formula	symmetry	case	experiment	method	remark	result
CsRb2InCl6	#146	-	-	GGA-PBEsol	-	mean electron mass 0.68 electron masses
CuCdGaS3	#8	-	-	DFT-LDA	-	mean electron mass 0.11 electron masses
HfSnS3Se	#6	-	-	r2SCAN+D3(BJ)	doubtful: the gap is so narrow that the bands may be inverted	mean electron mass 0.39 electron masses
Ga2AlP2As	I-4m2	-	-	DFT-LDA	-	energy of formation -0.43 eV per atom
LiTiPdGa	F-43m	-	-	PET-OMAD-S+D3(BJ) (machine-learned potential)	-	longitudinal speed of sound in a polycrystal 5.448 km/s; transverse speed of sound in a polycrystal 2.850 km/s; elastic Debye temperature 399.9 K
ScZrZn6	#187	-	-	MACE-MPA-0 (machine-learned potential)	-	energy of formation -0.30 eV per atom
germanous oxide (GeO)	#198	-	-	GGA-PBEsol	without LO-TO splitting	top optical phonon 445 cm⁻¹
FeAu3	#139	-	FeAu3 (alloy, Fm-3m): ordered moment 3 μB (for Fe, SQUID magnetometry)	OFR2	-	density of states within about 0.2 eV of the Fermi level 0.710 states/eV per atom; mean Fermi velocity 4.195 10⁵ m/s; spin polarisation near the Fermi level -60.55 %; largest spin moment on one atom 3.134 μB
ZrMoRu	#107	using the ZrTaRu cell parameters	-	DFT-LDA	-	density of states within about 0.2 eV of the Fermi level 1.459 states/eV per atom; mean Fermi velocity 2.539 10⁵ m/s
Pd9Ag2Au	#164	-	-	EAM (force field)	-	volume 15.2 Å³ per atom
K6Cu2IBr3	#5	-	-	GGA-PBEsol	without LO-TO splitting	top optical phonon 134 cm⁻¹
carborundum (SiC)	#136	-1% strain applied along the [100] axis	unstrained SiC (cubic, F-43m): smallest direct gap 6.0 eV (300 K)	TASK	-	theoretical smallest direct gap 3.801 eV